1. wurtzite MgO (P63mc), +1.6% uniaxial strain along [11-20], other dimensions held: DFT-PBEsol (remark: without LO-TO splitting) top zone-centre optical mode 514 1/cm [lab value: unstrained MgO (rocksalt, Fm-3m): highest zone-centre phonon = 396.5 cm⁻¹ (single crystal, 295 K, infrared reflectance)]
2. Ba-Pb compound BaPb3 (R-3m), +2.25% shear strain between [0001] and [11-20]: DFT-PBE calculated bandgap 0.00 eV [lab value: unstrained BaPb3 (R-3m): band gap = 0 eV (a metal, no gap)]
3. indium mercury oxide (InHg3O2) (Pmma): MACE-MPA-0 (machine-learned potential) formation energy per atom -0.34 eV/atom
4. SnGeN2 (P2_1/c): SevenNet-0 (machine-learned potential) GH 16.05 GPa, E_VRH 41.55 GPa, Voigt-Reuss-Hill Poisson ratio ν_VRH 0.295, aggregate compressional wave velocity VP 3.183 km s⁻¹, transverse elastic wave velocity in the polycrystal 1.718 km s⁻¹, θD from the mean sound velocity 223.1 K
5. Cs2CuBiBr6 (P4/mmm): PET-MAD-S 1.6 (machine-learned potential) GH 11.48 GPa, E_VRH 30.04 GPa, C11 51.15 GPa, C12 13.15 GPa, C13 16.83 GPa, C33 39.79 GPa
6. manganese antimonide (Mn2Sb) (P4/nmm), spins alternating (110) planes: LAK calculated bandgap 0.00 eV
7. rubidium nickel telluride (Rb2NiTe2) (Immm), -1% uniaxial strain along [010]: DFT-PBE minimum optical phonon frequency ω_min at the Γ point (imaginary modes negative) 41.66 1/cm
8. copper chromium fluoride (CuCrF5) (Pnma): DFT-r2SCAN highest spin moment of any atom 2.910 μB
9. H2CdO2 (P-3m1), +1% biaxial strain in the (0001) plane, other dimensions held: GW (G₀W₀@PBE) calculated bandgap 3.44 eV [lab value: H2CdO2 (P-3m1): band gap = 4.45 eV (nanostructure, 40 nm, optical absorption)]
10. Zr-Co-Ni-Ga compound Zr6Co8Ni8Ga7 (Fm-3m): DFT-PBE magnetic moment per atom 0.00 Bohr magnetons per atom
11. rutile CoF2: DFT-PBE magnetic moment per atom 0.00 Bohr magnetons per atom
12. β-GeBr4, at 1 GPa: revTPSS (remark: doubtful) mh* (harmonic average over directions) 1.922 m_0